DFT results

According to GFN1-xTB (tight binding), trigonal MoS6W2 [P3m1] (+3% biaxial strain in the (0001) plane) (remark: doubtful: it relaxed to a cell whose proportions differ from the given one's by over 8%) has a volume of 17.9 Å³/atom.
According to PBEsol, hexagonal InPtY [P-62m] has a volume of 21.0 Å³/atom.
At the EAM (force field) level, orthorhombic AgAl [Pmmn] (remark: doubtful: it relaxed to a cell whose proportions differ from the given one's by over 8%) shows a volume of 16.7 Å³/atom. Measurements on AgAl (R-3m) find a volume of 17.18 Å³/atom (diffraction).
At the PBE level, cubic GaSi [Fm-3m] shows a volume of 18.3 Å³/atom.
According to r2SCAN, orthorhombic IrPdSi2 [Pmn2_1] (+1.5% biaxial strain in the (001) plane) has a volume of 14.8 Å³/atom.
According to PBEsol, tetragonal GeSi [I-4m2] has a volume of 21.3 Å³/atom.
At the PBEsol level, rhombohedral Al4CoNi3 [R-3m] (-1.5% biaxial strain in the (0001) plane) shows a volume of 11.4 Å³/atom.
According to PET-OMAD-S+D3(BJ) (machine-learned potential), hexagonal Ge3Hf3N8 [P-6] has a volume of 14.3 Å³/atom.
According to PBEsol, orthorhombic BiFeI [Pmn2_1] (-0.75% uniaxial strain along [001]) has a volume of 23.6 Å³/atom.
At the PBEsol level, hexagonal Cu5Sn3 [P-6m2] shows a volume of 16.4 Å³/atom.
According to PET-OMat-S (machine-learned potential), glaserite-type Cr2K3NaO8 (at 6 GPa) has a volume of 14.4 Å³/atom. Measurements on Cr2K3NaO8 (P-3m1) at ambient pressure find a volume of 15.97 Å³/atom (diffraction).
At the SevenNet-l3i5 (machine-learned potential) level, Ga4As3P [P-43m] shows a volume of 22.9 Å³/atom.
At the r2SCAN level, tetragonal CrMnS2 [P4/mmm] (remark: doubtful) shows a volume of 17.1 Å³/atom.
At the PBE level, body-centered tetragonal zinc oxide shows a volume of 13.0 Å³/atom. Experiment gives ZnO (P63mc) a volume of 11.90 Å³/atom (293 K, diffraction).
According to PBEsol, stishovite (silica) [P4_2/mnm] has a volume of 7.9 Å³/atom. When SiO2 (P42/mnm) is measured, the volume is 7.77 Å³/atom (diffraction).
According to PET-OMat-S+D3(BJ) (machine-learned potential), trigonal GaInSb2 [P3m1] has a volume of 32.0 Å³/atom.
According to PBEsol, cubic AlMoRu2 [Fm-3m] (at 9 GPa) has a volume of 13.4 Å³/atom.
At the MACE-MPA-0+D3(BJ) (machine-learned potential) level, ZrGeO4 [I-4m2] (+3% biaxial strain in the (110) plane) shows a volume of 13.1 Å³/atom. Measurements on unstrained ZrGeO4 (I41/a) find a volume of 10.41 Å³/atom (diffraction).
At the PBE level, rhombohedral IMgNZn [R3m] (at 16 GPa) shows a volume of 14.8 Å³/atom.
According to MACE-MPA-0 (machine-learned potential), orthorhombic Br2Cl3Rb5 [Immm] (+1% biaxial strain in the (001) plane) has a volume of 39.7 Å³/atom.
At the PBEsol level, rhombohedral Cd2SSe [R3m] shows a volume of 26.3 Å³/atom.
According to CHGNet 0.3.0+D3(BJ) (machine-learned potential), La4Ti3O12 [R-3] has a volume of 12.2 Å³/atom. Experiment gives it a volume of 12.33 Å³/atom (diffraction).
At the SevenNet-0+D3(BJ) (machine-learned potential) level, Cs2Cu2Cl3Br3 [Cm] shows a volume of 27.7 Å³/atom.
According to rigid-ion Morse (force field), rhombohedral MnGeO3 (manganese metagermanate) [R3c] (at 7.5 GPa) (remark: not the ground state; doubtful) has a volume of 9.6 Å³/atom. In the lab, MnGeO3 (Pbca) at ambient pressure shows a volume of 12.20 Å³/atom (diffraction).
According to CHGNet 0.3.0 (machine-learned potential), monoclinic MoO12W3 [Cm] (at 2.5 GPa) has a volume of 14.3 Å³/atom.
At the r2SCAN level, cubic Laves phase Al2La [Fd-3m] shows a volume of 22.3 Å³/atom.
According to SevenNet-0 (machine-learned potential), LiAgF2 [C2/m] has a volume of 12.8 Å³/atom.
At the PBEsol level, kesterite Cu2ZnSnSe4 [I-4] (+1.2% biaxial strain in the (001) plane) shows a volume of 22.9 Å³/atom. Experiment gives unstrained Cu2ZnSnSe4 (I-42m) a volume of 22.93 Å³/atom (diffraction).
At the PET-OMat-S (machine-learned potential) level, tetragonal Se4SiZr [P-4m2] (at 1 GPa) shows a volume of 23.1 Å³/atom.
According to PBE, cubic sodium molybdate (+1.5% biaxial strain in the (111) plane) has a volume of 14.2 Å³/atom. As measured, unstrained Na2MoO4 (Fd-3m) has a volume of 13.50 Å³/atom (298 K, diffraction).
At the PBEsol level, tetragonal S4TiZr [I-4m2] (-1% biaxial strain in the (110) plane) shows a volume of 20.8 Å³/atom.
At the PBEsol level, monoclinic Ge2NiSi2Ti [C2] (at 10 GPa) shows a volume of 13.2 Å³/atom.